Calculated properties

At the r2SCAN level, Pd5Pb [R32] shows a DOS near EF (about ±0.2 eV) of 0.647 states/eV per atom.
At the WC level, Heusler GaMnCo2 ((111) biaxial strain, ε∥ = +2%, ε⊥ = 0) shows a DOS near EF (about ±0.2 eV) of 0.638 states/eV per atom, an average band velocity magnitude at EF of 1.855 10⁵ m/s, a spin polarization near the Fermi level of 65.22 % and a maximum local spin moment of 2.692 Bohr magnetons. Measurements on unstrained GaMnCo2 (L21, Fm-3m) find an ordered moment of 3 μB (for Mn).
According to PBEsol, Cd2Ca3P4 [No. 12] (remark: without LO-TO splitting) has a maximum zone-center phonon frequency (no LO-TO splitting) of 394 cm⁻¹.
According to HSE06, TaAgAl [I4mm] (on the lattice of TaPtAl) has a computed E_gap of 0.0 eV.
At the r2SCAN+D3(BJ) level, TaHf2Se3Te3 [No. 156] ((0001) biaxial strain, ε∥ = -4.5%, ε⊥ = 0) shows a minimum optical phonon frequency ω_min at the Γ point (imaginary modes negative) of 21.52 cm⁻¹.
At the PBEsol level, NbAs (niobium monoarsenide) [No. 109] (under biaxial strain of +1% in the (110) plane) shows a volume per atom of 17 Å3/atom. In the lab, unstrained NbAs (I41md) shows a volume of 17.39 Å³/atom (diffraction).
According to r2SCAN, Ag2CoSiO4 [I-42m] has a ρ_calc of 5.930 g/cc, a mean distance to the closest neighbouring atom of 1.860 angstrom, a lattice parameter a of 4.349 angstrom, a cell length c of 10.86 angstrom and an avg. NN distance at the Co site (4 neighbors) of 1.971 angstrom.
At the rSCAN level, Fe2NbZr [No. 123] (remark: doubtful) shows a magnetic moment of 0.4 μB/atom.
According to r2SCANh, SnLiN [No. 186] (at the lattice parameters of LiGeN) has a computed direct gap Eg,dir of 1.816 eV.
At the HSE12s level, LaBaO [No. 129] shows a volume per atom of 40 Å3/atom.
At the MACE-MPA-0 (machine-learned potential) level, LiAgPb2Cl6 [R3] shows a minimum optical phonon frequency ω_min at the Γ point (imaginary modes negative) of 36.05 cm⁻¹.
At the PBEsol level, Cd2Hg2BeS5 [No. 44] (remark: without LO-TO splitting) shows a maximum zone-center phonon frequency (no LO-TO splitting) of 493 cm⁻¹.
At the r2SCAN level, TiNa2TeO6 [No. 146] (remark: without LO-TO splitting) shows a maximum zone-center phonon frequency (no LO-TO splitting) of 699 cm⁻¹.
At the PET-MAD-S 1.6 (machine-learned potential) level, NbTaAu2Ag4S8 [No. 115] shows a Hill shear modulus of 12.84 GPa, a polycrystalline Young's modulus (Hill) of 32.88 GPa, an elastic modulus C11 of 35.03 GPa, an elastic modulus C12 of 21.86 GPa, an elastic modulus C13 of 9.16 GPa and an elastic modulus C33 of 80.80 GPa.
At the r2SCAN level, Zn4Ca2B4ON [No. 65] (at the lattice parameters of Ca2Co4B4ON) shows a DOS near EF (about ±0.4 eV) of 0.198 states/eV per atom.
According to PBEsol, Mg3SOSe [No. 9] has a volume per atom of 19 Å3/atom.
At the PBEsol level, Hf3CO2 [No. 71] (under biaxial strain of -2% in the (001) plane) shows a DOS near EF (about ±0.2 eV) of 0.284 states/eV per atom, a ΔE vs. the undeformed cell of 11.26 meV atom⁻¹ and a direction-averaged in-plane stress σip (positive for tension) of -7.973 GPa.
At the r2SCAN level, VNi5 [F-43m] shows a ρ_calc of 8.630 g/cc, a mean distance to the closest neighbouring atom of 2.399 angstrom, a lattice parameter a of 6.424 angstrom and an avg. NN distance at the V site (16 neighbors) of 2.693 angstrom.
At the PBEsol level, SnSr2Te3Se [No. 40] shows an effective mass of electrons of 0.36 m₀.
According to HSE06, CoRuBaAs2 [No. 119] has an elastic modulus C33 of 110.3 GPa, an elastic modulus C44 of 40.73 GPa, a Hill-averaged Poisson ratio of 0.254, a vL (polycrystal) of 4.601 km s⁻¹, a vt (polycrystal) of 2.642 km s⁻¹ and a Debye temperature ΘD from the average sound velocity of 320.9 K.
At the BLYP level, LiScO2 (lithium scandium oxide) [No. 122] shows an effective mass of electrons of 1.05 m₀.
At the PBEsol+SOC level, Sc2TeSe [No. 194] (remark: doubtful: it includes the strain energy of another functional's geometry) shows an enthalpy of formation of -1.5 eV/atom.
According to PBEsol+DMFT, CaRuGa2 [P4/mmm] has a largest local d moment surviving at long times in the paramagnet of 0.076 Bohr magnetons, a maximum equal-time d-shell moment of 1.452 Bohr magnetons and a ratio of the quasiparticle effective mass to the band mass of 1.062.
According to LDA, Li2ZrCl6 [R-3] (remark: doubtful) has an effective mass of electrons of 2.68 m₀.
At the r2SCAN level, CaSnO3 (calcium tin oxide) [No. 148] (remark: doubtful: two programs disagree under PBEsol) shows a birefringence (ne − no) of -0.085.
According to PBEsol, Al5P3As2 [No. 119] has an enthalpy of formation of -0.5 eV/atom.
According to r2SCAN, AlRhCo2 [No. 123] has a magnetic moment of 1.0 μB/atom.
According to LMBJ, AuSrBaP [No. 216] has an effective mass of electrons of 0.20 m₀.
At the PET-OMat-S (machine-learned potential) level, InV4GeN2 [No. 187] shows a K0 of 160 GPa.
According to PBEsol, TiCa2O4 [No. 55] (remark: without LO-TO splitting) has a maximum zone-center phonon frequency (no LO-TO splitting) of 666 cm⁻¹.
According to PBEsol, Co4NiNb [No. 216] (at the lattice parameters of NbRhCo4) has a magnetic moment of 0.7 μB/atom.
At the HSE06 level, CaCd2Zn2Te5 [R3m] (-1.5% uniaxial strain along [0001]) (remark: without LO-TO splitting) shows a maximum zone-center phonon frequency (no LO-TO splitting) of 233 cm⁻¹.